Q: What does PBE give for Ni$_{2}$GeSi (Pmn2$_{1}$, No. 31) (-1.5% uniaxial deformation along [100])?
A: The average volume per atom is 13 Å^3/atom.

Task: estimate the PBE result for ZrGeSi$_{4}$N$_{8}$ (Pm, No. 6).
Answer: shortest N nearest-neighbour distance 1.706 Å and distance from N to its farthest first-shell neighbor 1.901 Å

Q: What does r²SCAN give for zinc-blende AlAs (F-43m)?
A: The average volume per atom is 23 Å^3/atom.
As measured, it has a volume of 22.67 Å³/atom (diffraction).

Q: What does rSCAN give for CdZnSi$_{4}$O$_{10}$ (Amm2, No. 38) (remark: doubtful: it includes the strain energy of another functional's geometry)?
A: The ΔH$_{f}$ is -2.4 eV/atom.

Task: estimate the PBE+D3(BJ) result for Li3AgAuH5 (Imm2) (remark: without LO-TO splitting).
Answer: highest Γ-point phonon frequency 1290 cm-1

Task: estimate the r²SCAN result for BaGe (Cmcm, No. 63).
Answer: electronic density of states near the Fermi level (within about 0.2 eV) 0.253 states/eV per atom

Q: What does PBEsol give for AlZr (P-6m2, No. 187)?
A: The electronic density of states near the Fermi level (within about 0.2 eV) is 1.108 states/eV per atom.

Task: estimate the PET-MAD-S 1.6+D3(BJ) (machine-learned potential) result for CdSc2S4 (Fd-3m).
Answer: average volume per atom 22 Å^3/atom

Q: What does PBE+D3(BJ) give for Bi$_{2}$Sb$_{2}$Se$_{3}$Te$_{3}$ (C2/m, No. 12)?
A: The calculated band gap is 0.0 eV.

Task: estimate the PBE result for TaW$_{4}$N$_{5}$ (P-6m2, No. 187).
Answer: electronic density of states near the Fermi level (within about 0.2 eV) 0.450 states/eV per atom

Q: What does PBEsol give for Co$_{3}$Cu$_{3}$Cd$_{2}$N$_{2}$ (P-4m2, No. 115)?
A: The calculated band gap is 0.0 eV.

Task: estimate the MEAM (force field) result for L12 Pd3Fe (Pm-3m) (-1.2% biaxial strain in the (001) plane).
Answer: strain-induced change in total energy 2.042 meV atom⁻¹ and mean in-plane stress (negative in compression) -1.969 GPa